We ran r2SCAN+D3(BJ) on C6H5NO2 (P-1, No. 2) (under 0.5 GPa) and found that its volume is 8.9 Å³/atom. When C6H5NO2 (P-1) at ambient pressure is measured, the volume is 9.83 Å³/atom (293 K, diffraction).
When Y3C2 (R-3m, No. 166) (in the Y3O2 lattice) is calculated with DFT-HSE06, the computed band gap is 0.00 eV.
We ran PET-OMAD-S (machine-learned potential) on La5Ge4 (C2/m, No. 12) and found that its lowest optical phonon at the zone centre (negative if imaginary) is 43.87 cm⁻¹.
We ran r2SCAN+D3(BJ) on C2H6Te2 (P2_12_12_1, No. 19) and found that its computed band gap is 2.38 eV.
We ran WC on Ir2MnGa (P4/mmm, No. 123) and found that its net magnetic moment is 1.00 μB/atom.
When Ag14CoAl (Cmmm, No. 65) is calculated with HSE12s, the density of states within about 0.4 eV of the Fermi level is 0.226 states/eV per atom, the spin polarisation near the Fermi level is -1.33 % and the largest spin moment on one atom is 2.057 μB.
When HfNbSi2C4 (P3m1) is calculated with LAK, the reflectance at 589 nm is 25.47 %, the refractive index at 589 nm is 2.660, the extinction coefficient at 589 nm is 0.938, the refractive index at 193 nm is 2.817 and the extinction coefficient at 193 nm is 1.782.
When Cu3Ni5 (Cmmm, No. 65) is calculated with DFT-PBEsol, the longitudinal speed of sound in a polycrystal is 5.799 km/s, the transverse speed of sound in a polycrystal is 2.964 km/s and the elastic Debye temperature is 448.9 K.
We ran r2SCAN+D3(BJ) on Al2Ca2Te5 (P-3m1, No. 164) and found that its mean electron effective mass is 0.18 m_e.
We ran DFT-PBEsol on B2 MnNi (Pm-3m, No. 221) ((001)-plane biaxial strain: +1%) and found that its computed band gap is 0.00 eV. As measured, unstrained MnNi (L1_0, P4/mmm) has a band gap of 0 eV (a metal, no gap).
When antiperovskite SnBa3O (Pm-3m, No. 221) (ε_[001] = +1.5%, uniaxial) is calculated with WC, the volume is 31.9 Å³/atom. In the lab, unstrained SnBa3O (Pm-3m) shows a volume of 32.34 Å³/atom (diffraction).
We ran PET-OMat-S (machine-learned potential) on Ta2W3Nb2 (R-3m) and found that its volume is 17.2 Å³/atom.